First-principles data

Q: What does r2SCAN give for theta-Al2O3 in C2/m?
A: The volume is 9.4 Å³/atom.
As measured, it has a volume of 9.37 Å³/atom (diffraction).

Task: estimate the PBE result for HfTa₅Ti₄Si₆ in Amm2, orthorhombic.
Answer: volume 15.8 Å³/atom

Q: What does PET-MAD-S 1.6 (machine-learned potential) give for La2BiSb3 in Aem2?
A: The volume is 31.5 Å³/atom.

Task: estimate the PET-OMat-S (machine-learned potential) result for SnGe9 in Imm2.
Answer: volume 25.1 Å³/atom

Q: What does PBEsol give for CdMn₂SnO₆ in P3̄m1, trigonal?
A: The volume is 11.8 Å³/atom.

Task: estimate the PET-OMat-S (machine-learned potential) result for InGaAsN in I212121.
Answer: volume 19.2 Å³/atom

Q: What does PBE+D3(BJ) give for Al₃PAs₂ in I4̄m2, tetragonal (uniaxial [100] strain of +0.75%)?
A: The volume is 22.1 Å³/atom.

Task: estimate the r2SCAN result for fcc Ni.
Answer: volume 10.5 Å³/atom
In experiments on it, the volume is 10.94 Å³/atom (293 K, diffraction).

Q: What does MS2 give for Ag2SiF6 in Fm-3m?
A: The volume is 12.6 Å³/atom.

Q: What does MACE-MPA-0 (machine-learned potential) give for cubic perovskite CsSnBr₃?
A: The volume is 40.8 Å³/atom.

Q: What does vdW-DF-cx give for Hg₂SeTe in Pmmm, orthorhombic?
A: The volume is 25.5 Å³/atom.

Q: What does PBEsol give for NbWTaSi₆ in Fmm2, orthorhombic?
A: The volume is 14.1 Å³/atom.

Task: estimate the PBE result for InYAl₂N₄ in Pmm2, orthorhombic.
Answer: volume 13.0 Å³/atom

Q: What does r2SCAN give for PtAl₄ in C2/m, monoclinic (under 10 GPa pressure)?
A: The volume is 14.3 Å³/atom.

Task: estimate the PBEsol result for Ba₃SeTe₂ in P6̄m2, hexagonal (P6̄m2 ordered phase, 38% dissimilar pairs).
Answer: volume 39.6 Å³/atom

Task: estimate the SCAN result for PtCuAl₂ in P3m1, trigonal.
Answer: volume 14.4 Å³/atom

Task: estimate the SevenNet-0+D3(BJ) (machine-learned potential) result for Mg3Cd2ZnSe6 in P1 (P1 order with 50% unlike pairs).
Answer: volume 26.3 Å³/atom

Task: estimate the vdW-DF-cx result for ZrNi₂ in Fd3̄m, cubic.
Answer: volume 13.6 Å³/atom
In the lab, ZrNi2 (Fd-3m) shows a volume of 13.84 Å³/atom (diffraction).

Q: What does PET-OMat-S (machine-learned potential) give for CuTaO₃ in R3̄c, rhombohedral (under 6 GPa pressure)?
A: The volume is 11.0 Å³/atom.

Task: estimate the PW91 result for LaScO₃ in R3̄c, rhombohedral.
Answer: volume 13.5 Å³/atom
When LaScO3 (Pnma) is measured, the volume is 13.31 Å³/atom (diffraction).

Q: What does PBE+D3(BJ) give for HfZrVN₃ in P3m1, trigonal (remark: doubtful)?
A: The volume is 10.6 Å³/atom.

Task: estimate the PBE result for CaI₂ in P4₂/mnm, tetragonal.
Answer: volume 43.6 Å³/atom

Task: estimate the PBE result for Hf2GeSiO8 in I-4 (+2% biaxial strain in the (100) plane).
Answer: volume 10.5 Å³/atom

Q: What does PET-OMAD-S (machine-learned potential) give for CsCl-type LaZn?
A: The volume is 24.9 Å³/atom.
In experiments on it, the volume is 26.37 Å³/atom (diffraction).